{"compound": "ordered Sn2.25Si0.75O4", "space_group": "C222, No. 21", "system": "under biaxial strain of +3% in the (001) plane", "method": "r2SCAN", "remark": "doubtful", "hole effective mass (harmonic mean over directions) [m_0]": 3.315}
{"compound": "GdNi5", "space_group": "P6/mmm, No. 191", "system": "+3% [11-20] uniaxial strain", "method": "LDA+U", "computed band-gap energy [eV]": 0.0}
{"compound": "GeSe", "system": "two-dimensional crystal, strained +0.5% along both in-plane axes", "method": "LDA", "lowest optical-branch frequency at the BZ center (negative for an imaginary mode) [cm⁻¹]": 71.48}
{"compound": "RuCoPdSi6", "space_group": "Imm2, No. 44", "method": "PET-OMat-S (machine-learned potential)", "lowest optical-branch frequency at the BZ center (negative for an imaginary mode) [cm⁻¹]": 88.77}
{"compound": "wurtzite CdTe", "space_group": "P63mc", "system": "+1% uniaxial strain along [1-100], other dimensions held", "method": "LDA", "computed E_g (direct) [eV]": 0.658, "observed": "CdTe (P63mc): band gap 1.47 eV (film, UV-Vis absorption)"}
{"compound": "TbCoGa5", "space_group": "P4/mmm, No. 123", "system": "under biaxial strain of +1.2% in the (100) plane", "method": "PBE", "near-Fermi-level density of states (DOS, window half-width ≈ 0.2 eV) [states/eV per atom]": 0.933, "spin polarisation near the Fermi level [%]": -68.86, "largest single-site spin moment (m_max) [μ_B]": 5.735, "E(ε) − E(0) [meV per atom]": 2.903, "average of the two in-plane principal stresses (tension taken as positive) [GPa]": 2.167}
{"compound": "ordered Sn0.25Si0.75", "space_group": "R-3m, No. 166", "method": "LDA", "Hill shear modulus [GPa]": 46.91, "Hill Young's modulus E_H [GPa]": 117.4, "elastic modulus C11 [GPa]": 149.0, "elastic modulus C12 [GPa]": 50.53, "elastic modulus C13 [GPa]": 39.64, "elastic modulus C33 [GPa]": 150.8}
{"compound": "RuRh", "space_group": "P3m1", "system": "on the lattice of RuCo", "method": "r²SCAN+rVV10", "computed band-gap energy [eV]": 0.0}
{"compound": "ordered GaP0.5Sb0.5", "space_group": "P-4m2, No. 115", "method": "PBEsol", "volume per atom [Å³ per atom]": 24}
{"compound": "ramsdellite MnO2", "method": "LDA+U", "total magnetic moment per atom [Bohr magnetons per atom]": 0.0}
{"compound": "Ga5Al3P4As4", "space_group": "R3m, No. 160", "method": "MACE-MPA-0 (machine-learned potential)", "remark": "without LO-TO splitting", "highest-frequency Γ mode without LO–TO splitting [cm⁻¹]": 427}
{"compound": "EuScMn4P4", "space_group": "P2/m, No. 10", "system": "+1.6% [010] uniaxial strain", "method": "SevenNet-0 (machine-learned potential)", "volume per atom [Å³ per atom]": 16}
{"compound": "MoReS4", "space_group": "P-6m2, No. 187", "method": "r2SCAN", "remark": "doubtful: it includes the strain energy of another functional's geometry", "ΔH_f [eV atom⁻¹]": -0.6}
{"compound": "TiSiC2", "space_group": "P6_3mc, No. 186", "method": "PET-MAD-S 1.6 (machine-learned potential)", "compression modulus [GPa]": 183}
{"compound": "Na2PdC2", "space_group": "P-3m1", "method": "PET-OMAD-S (machine-learned potential)", "volume per atom [Å³ per atom]": 18}
{"compound": "W2Mo2SSe7", "space_group": "P3m1, No. 156", "system": "under biaxial strain of -2.4% in the (0001) plane", "method": "r2SCAN", "remark": "doubtful", "hole effective mass (harmonic mean over directions) [m_0]": 1.357}